Crystal, Symmetry, System, Method, Atomic volume [Å3/atom], lab value
Rb2 S3, Cmc2_1, "biaxial ε_∥ = +1%, (100) plane", PET-OMat-S (machine-learned potential), 33, unstrained Rb2 S3 (Cmc21): volume = 30.28 Å³/atom (diffraction)
Cd3HgSe4, Pm, -, GGA-PBEsol, 28, -
RuIrO4, Cmmm, -, vdW-DF2, 11, -
NbSi, Cmmm, -, GGA-PBE, 16, -
Na2NiAlF7 weberite, -, -, SevenNet-0 (machine-learned potential), 12, -
B4 N3 P1, P-43m, -, revPBE+D3(BJ), 7, -
Mo1 O8 Ti1 V2, Cm, -, MACE-MPA-0 (machine-learned potential), 13, -
Ba2 O6 Ti1 Zr1, Amm2, "biaxial ε_∥ = -1%, (100) plane", PET-MAD-S 1.6+D3(BJ) (machine-learned potential), 14, -
Co1 Ho2 O6 Pt1, P2_1/c, -, PBE+U, 12, -
O9 Rb1 Si3 V1, P-6c2, -, PBE+U, 14, -
B2 LuAu, -, "biaxial ε_∥ = +1%, (001) plane", GGA-PBEsol, 21, unstrained LuAu (Pm-3m): volume = 21.35 Å³/atom (diffraction)
Al3 Ba3 Ge2 Si1, R32, "biaxial ε_∥ = +3%, (0001) plane", PET-MAD-S 1.6 (machine-learned potential), 29, -
Al1 Bi2 O6 Sc1, R3, -, GGA-PBEsol, 13, -
Ba2TiTaO6, P4/mmm, at 12 GPa, GGA-PBEsol, 12, -
GaAl3N4, R-3m, -, GGA-PBE, 9, -
fluorite HfO2, -, under 12 GPa pressure, GGA-PBE, 10, HfO2 (Fm-3m) at ambient pressure: volume = 11.15 Å³/atom (diffraction)
Au1 Ga1 Ge2 Sc2, Pmm2, -, MACE-MPA-0 (machine-learned potential), 19, -
Al1 Ga1 In2 P4, Cm, -, r²SCAN, 23, -
NbMoS2Se2, P-6m2, +1.5% biaxial strain in the (0001) plane, rev-vdW-DF2, 20, -
wurtzite HgTe, -, -, Stillinger-Weber (force field), 34, HgTe (F-43m): volume = 33.70 Å³/atom (diffraction)
O4 Ru1 Ti1, P2_1/c, "biaxial ε_∥ = +1%, (010) plane", GGA-PBE, 10, -
Br6 K2 Se1, Fm-3m, -, PET-OMAD-S (machine-learned potential), 31, volume = 30.91 Å³/atom (diffraction)
wurtzite ZnSe, P6_3mc, -, MACE-MPA-0+D3(BJ) (machine-learned potential), 23, volume = 22.39 Å³/atom (diffraction)
In2 O3, Pnma, -, GGA-PBE, 13, In2 O3 (R-3c): volume = 12.61 Å³/atom (diffraction)
Cd1 Mg1 O4 Zn2, Cm, -1.5% axial strain in the [010] direction, GGA-PBEsol, 13, -
MoSTe, P63mc, -, vdW-DF2, 25, -
Hg2 S1 Te1, Cm, -, Stillinger-Weber (force field), 29, -
B2 NiMn, Pm-3m, -, r²SCAN, 12, volume = 13.23 Å³/atom (diffraction)
Cu3 Ni3 Sn2, Pm, -1.5% axial strain in the [001] direction, GGA-PBEsol, 13, -
As1 Nb1 P1 Ta1, Imm2, -, DFT-LDA, 16, -
Cd1 Hg1 Te2, P3m1, -, PET-OMat-S (machine-learned potential), 37, -
Au3 Cd1, Pm-3m, -, WC, 18, Au3 Cd1 (P4/mmm): volume = 17.46 Å³/atom (diffraction)